With MACE-MPA-0 (machine-learned potential), we obtain for Li2TaNbO6 in R3 a volume of 11.0 Å³ per atom.

With PBEsol, we obtain for Nb5N6 in P63/mcm (-1.5% biaxial strain in the (0001) plane) a volume of 10.7 Å³ per atom. In the lab, unstrained Nb5N6 (P63/mcm) shows a volume of 11.02 Å³/atom (diffraction).